Task: estimate the PBE0 result for potassium cyanide (KCN) (space group I4mm).
Answer: volume 23 Å³/atom

Measurements on CuCo2S4 (Fd-3m) find a volume of 15.14 Å³/atom (diffraction).
Task: estimate the PBE result for copper cobalt sulfide (CuCo$_{2}$S$_{4}$) (space group Fd-3m).
Answer: volume 15 Å³/atom